Computed values

- Cu2Si3P5 (C2): PBEsol, at 300 K with vibrations volume at 300 K with vibrations by PBEsol 17.70 Å³ per atom
- HoCoIn5 (P4/mmm): PBEsol, at 300 K with vibrations volume at 300 K with vibrations by PBEsol 21.57 Å³ per atom [expt.: volume = 21.89 Å³/atom (diffraction)]
- LaPdGe (Pnma): PBEsol, at 300 K with vibrations volume at 300 K with vibrations by PBEsol 21.36 Å³ per atom
- Ni3RuAl4 (Im-3m): PBEsol, at 300 K with vibrations volume at 300 K with vibrations by PBEsol 12.28 Å³ per atom
- MoP2 (C2/m): PBEsol, at 300 K with vibrations volume at 300 K with vibrations by PBEsol 14.41 Å³ per atom
- Li4PdCd3 (I4/mmm): PBEsol, at 300 K with vibrations volume at 300 K with vibrations by PBEsol 16.44 Å³ per atom
- rock-salt CaSe (Fm-3m): PBEsol, at 300 K with vibrations volume at 300 K with vibrations by PBEsol 25.64 Å³ per atom
- LaMo2Si2B (P4/mmm): PBEsol, at 300 K with vibrations volume at 300 K with vibrations by PBEsol 16.72 Å³ per atom
- Er2Pd6B (Fm-3m): PBEsol, at 300 K with vibrations volume at 300 K with vibrations by PBEsol 15.67 Å³ per atom
- YRhP (P6_3/mmc): PBEsol, at 300 K with vibrations volume at 300 K with vibrations by PBEsol 18.23 Å³ per atom
- ScSiB (P-6m2): PBEsol, at 300 K with vibrations volume at 300 K with vibrations by PBEsol 12.86 Å³ per atom
- Pa3P4 (I-43d): PBEsol, at 300 K with vibrations volume at 300 K with vibrations by PBEsol 19.74 Å³ per atom [expt.: volume = 20.00 Å³/atom (diffraction)]
- Li2AgCl3 (P-3m1): PBEsol, at 300 K with vibrations volume at 300 K with vibrations by PBEsol 18.50 Å³ per atom
- beta-HgS (F-43m): PBEsol, at 300 K with vibrations volume at 300 K with vibrations by PBEsol 25.47 Å³ per atom [expt.: volume = 25.05 Å³/atom (diffraction)]
- CaMgTl2 (Fm-3m): PBEsol, at 300 K with vibrations volume at 300 K with vibrations by PBEsol 25.93 Å³ per atom
- zinc-blende CdSe: PBEsol, at 300 K with vibrations volume at 300 K with vibrations by PBEsol 28.26 Å³ per atom [expt.: CdSe (P63mc): volume = 28.05 Å³/atom (diffraction)]
- V12P7 (P-6): PBEsol, at 300 K with vibrations volume at 300 K with vibrations by PBEsol 12.45 Å³ per atom
- Na3Y(BO3)2 (P2_12_12_1): PBEsol, at 300 K with vibrations volume at 300 K with vibrations by PBEsol 12.44 Å³ per atom [expt.: Na3Y(BO3)2 (P21/c): volume = 12.17 Å³/atom (diffraction)]
- LuThRh8B8 (P-4m2): PBEsol, at 300 K with vibrations volume at 300 K with vibrations by PBEsol 11.68 Å³ per atom
- orthorhombic WP: PBEsol, at 300 K with vibrations volume at 300 K with vibrations by PBEsol 14.37 Å³ per atom [expt.: volume = 14.39 Å³/atom (diffraction)]
- Hf6PtAl2 (P-62m): PBEsol, at 300 K with vibrations volume at 300 K with vibrations by PBEsol 19.88 Å³ per atom
- Li6AuZn (Fm-3m): PBEsol, at 300 K with vibrations volume at 300 K with vibrations by PBEsol 16.24 Å³ per atom
- NdP (Fm-3m): PBEsol, at 300 K with vibrations volume at 300 K with vibrations by PBEsol 24.86 Å³ per atom [expt.: volume = 25.18 Å³/atom (diffraction)]
- BaPd2P4 (I4/mmm): PBEsol, at 300 K with vibrations volume at 300 K with vibrations by PBEsol 19.67 Å³ per atom